First-principles data

AM05 predicts that Mg5GaSn [P4/mmm] has a V/N of 22.0 Å³ per atom.
DFT (r2SCAN) gives YSc2InN4 [P4/mmm] ((001)-plane biaxial strain: +1%) a V/N of 12.8 Å³ per atom.
DFT (r2SCAN) predicts that Ti2Sn3C5 [P3m1] has a V/N of 14.7 Å³ per atom.
r2SCAN+SOC predicts that Pb6S5 [C2/m] has a V/N of 27.6 Å³ per atom.
DFT (r2SCAN) predicts that VMo [Fd-3m] has a V/N of 14.4 Å³ per atom.
PET-MAD-S 1.6 (machine-learned potential) predicts that ScRu2GeP [I4mm] has a V/N of 15.8 Å³ per atom.
DFT (PBEsol) gives CdSnSeTe [R3m] a V/N of 34.7 Å³ per atom.
OFR2 predicts that Bi2Pd [Fm-3m] has a V/N of 25.7 Å³ per atom. Experiment gives Bi2Pd (I4/mmm) a volume of 24.46 Å³/atom (diffraction).
hybrid DFT (HSE06) predicts that NaAsSe2 [R-3m] has a V/N of 22.9 Å³ per atom. In the lab, NaAsSe2 (Pc) shows a volume of 25.47 Å³/atom (100 K, diffraction).
SevenNet-l3i5 (machine-learned potential) gives CaAu [Cmcm] a V/N of 25.9 Å³ per atom.
DFT (LDA) gives MgNiAl2 [Cmcm] a V/N of 15.0 Å³ per atom.
DFT (PBEsol) predicts that CoCN2 [P63/mmc] ((0001)-plane biaxial strain: -3%) has a V/N of 8.2 Å³ per atom.
DFT (r2SCAN) predicts that In2B4As3Sb3 [P3m1] has a V/N of 20.5 Å³ per atom.
optB88-vdW predicts that ZnBiAsSe [R3m] has a V/N of 29.9 Å³ per atom.
HISS+SOC gives Ag2HgSiS4 [I-42m] a V/N of 22.2 Å³ per atom.
PET-OMAD-S (machine-learned potential) predicts that La2Al3C [Imm2] has a V/N of 20.7 Å³ per atom.